Within DFT-r2SCAN, rhombohedral ordered In0.6Al0.4P0.4As0.6 (No. 160) is found to have a volume per atom of 25.1 Å^3/atom.
orthorhombic MgAl3 (No. 69) was studied in DFT-r2SCAN, where its volume per atom equals 17.3 Å^3/atom.
Within PET-OMAD-S (machine-learned potential), tetragonal SrCa2AuN (No. 123) is found to have a bulk modulus K of 52 GPa.
tetragonal TiTa7 (No. 123) was studied in HISS, where its near-Fermi-level density of states (DOS, window half-width ≈ 0.2 eV) equals 1.121 states/eV per atom.
Within DFT-HSE06, trigonal ordered Mg0.5Hg0.5S0.75Se0.25 (No. 156) (at the lattice parameters of Mg2Cd2S3Se) is found to have a mean NN distance of 2.504 angstrom and a mean bond length between the Hg site and its 4 nearest neighbours of 2.577 angstrom.
Within LAK, RbAsTe2 (R3m) is found to have an electron effective mass of 0.14 mₑ.
BaYCuSe3 (Cmcm) (-1% biaxial strain in the (001) plane) was studied in DFT-r2SCAN (remark: without LO-TO splitting), where its highest-frequency Γ mode without LO–TO splitting equals 207 cm^-1.
Within DFT-PBEsol, RuPSe (P21/c) is found to have a modulus of rigidity (Hill average) of 111.0 GPa, a modulus of elasticity (Hill average) of 274.1 GPa, a Poisson's ratio (Hill) of 0.235, a polycrystalline longitudinal sound velocity of 6.634 km s⁻¹ and a transverse acoustic velocity v_T in polycrystalline form of 3.906 km s⁻¹.
Within DFT-r2SCAN, trigonal Ga2Al2N3As (No. 156) (10 GPa) is found to have a near-Fermi-level density of states (DOS, window half-width ≈ 0.2 eV) of 0.125 states/eV per atom.
monoclinic Cd6S4TeSe (No. 8) was studied in r2SCAN+SOC, where its E_form equals -0.76 eV atom⁻¹.
Within DSH, NaKSeO4 (I-4) is found to have a theoretical band gap E_g of 9.50 eV.
rhombohedral ordered Sn1.5Ge0.5CPb (No. 160) was studied in DFT-PBEsol, where its volume per atom equals 23.1 Å^3/atom.
Within WC, α-PbO2-type magnesium fluoride is found to have a volume per atom of 11.1 Å^3/atom. As measured, MgF2 (P42/mnm) has a volume of 10.73 Å³/atom (diffraction).
Within rVV10, Sn2Ge2STe2Se (Pm) is found to have a theoretical direct band gap of 0.675 eV.
tetragonal Hf2Pd3Ag (No. 99) was studied in rev-vdW-DF2, where its near-Fermi-level density of states (DOS, window half-width ≈ 0.2 eV) equals 0.356 states/eV per atom.
KSrMg4 (F-43m) was studied in MACE-MPA-0 (machine-learned potential), where its E_form equals 0.04 eV atom⁻¹.
Within DFT-PBEsol, Ba2CaCdC4O12 (Pm) is found to have an E_form of -2.11 eV atom⁻¹.
rhombohedral BaRh2As (No. 166) was studied in DFT-r2SCAN, where its calculated density equals 7.804 g/cc, its mean NN distance equals 2.711 angstrom, its lattice parameter a equals 4.292 angstrom, its c lattice constant equals 16.73 angstrom and its mean bond length between the As site and its 6 nearest neighbours equals 2.525 angstrom.
Within DFT (LDA), zinc-blende ZnSe (-0.5% uniaxial strain parallel to [110]) is found to have a theoretical band gap E_g of 0.99 eV. When unstrained ZnSe (F-43m) is measured, the band gap is 2.58 eV (298 K).
tetragonal Ca2AuPd (No. 123) was studied in MACE-MPA-0 (machine-learned potential), where its elastic stiffness constant C44 equals 24.77 GPa, its Poisson's ratio (Hill) equals 0.307, its polycrystalline longitudinal sound velocity equals 3.443 km s⁻¹, its transverse acoustic velocity v_T in polycrystalline form equals 1.816 km s⁻¹ and its Debye temperature from elastic constants equals 212.5 K.
Within DFT-PBEsol, orthorhombic Ca3Te2Se (No. 71) is found to have a lowest optical phonon frequency at Γ (imaginary shown as negative) of 71.79 cm^-1.
Within DFT (LDA), orthorhombic GaAl2P3 (No. 44) (2 GPa) is found to have a volume per atom of 19.7 Å^3/atom.
Within SCAN, hexagonal SrAg3Ga2 (No. 191) is found to have an E_form of -0.27 eV atom⁻¹.
Within DFT (LDA), tetragonal BeCu2GeTe4 (No. 121) (at the lattice parameters of BeCu2SiTe4) is found to have a near-Fermi-level density of states (DOS, window half-width ≈ 0.2 eV) of 0.163 states/eV per atom.